We ran r2SCAN+D3(BJ) on C$_{24}$H$_{16}$ (space group P2$_1$) (pressure: 2 GPa) and found that its lowest zone-centre optic mode frequency (negative when imaginary) is 33.27 cm-1. We ran r²SCAN on Ti3TaC3 (space group Cmcm) (+1.6% biaxial strain in the (010) plane, other dimensions held) and found that its average nearest-neighbor distance is 2.126 Å, its minimum distance from Ta to its nearest neighbors is 2.165 Å and its maximum distance from Ta to its first-shell neighbors is 2.206 Å. We ran r2SCAN+D3(BJ) on C18H4Cl4As4S4 (space group P-1) (-1.5% uniaxial strain along [001]) and found that its energy relative to the unstrained structure is 0.292 meV/atom and its uniaxial stress σ (positive in tension) is -0.403 GPa. When CaSiSe3 (space group Pm-3m) is calculated with WC, the density of states N(E) averaged over approximately E$_F$ ± 0.2 eV is 0.428 states/eV per atom. We ran SevenNet-0 (machine-learned potential) on AgIn$_2$Cl$_7$ (space group R$\bar{3}$m) (remark: without LO-TO splitting) and found that its top zone-centre optical mode is 284 cm-1. When Co (space group Fm$\bar{3}$m) (-1% uniaxial strain parallel to [001]) is calculated with PBEsol, the density of states N(E) averaged over approximately E$_F$ ± 0.2 eV is 1.127 states/eV per atom, the mean Fermi speed is 3.781 10⁵ m/s, the spin polarisation near the Fermi level is -73.74 %, the highest spin magnetic moment among all atomic sites is 1.696 Bohr magnetons, the energy relative to the unstrained structure is 0.598 meV/atom and the uniaxial stress σ (positive in tension) is -1.709 GPa. When Co (cubic close-packed (fcc), nanocrystalline, Fm-3m) is measured, the ordered moment is 1.8 μB (film, 21.6 nm, for Co, 300 K, SQUID magnetometry). We ran PBEsol on α-Mg$_2$V$_2$O$_7$ (space group P2$_1$/c) (uniaxially strained by -3% along [010], zero transverse strain) and found that its energy relative to the unstrained structure is 5.801 meV/atom and its uniaxial stress σ (positive in tension) is -5.355 GPa. We ran rSCAN on Ti3Ru2Cu (space group P4/mmm) and found that its density of states N(E) averaged over approximately E$_F$ ± 0.4 eV is 0.645 states/eV per atom.